Magnéli phase Ti6O11: calculated and measured properties

Formation energy: calculated: SevenNet-l3i5 (machine-learned potential) -3.003 eV/atom; r2SCAN+U -3.26 eV/atom; r²SCAN -3.292 eV/atom | experiment: -5248.1 kJ/mol, or -3.1996 eV/atom (formation enthalpy, 298 K)
Cohesive energy: calculated: r²SCAN 6.78 eV/atom | experiment: 6.5652 eV per atom (0 K)
Volume: calculated: r2SCAN+U 10.66 Å³/atom; r²SCAN 10.52 Å³/atom | experiment: 10.57 Å³/atom (diffraction)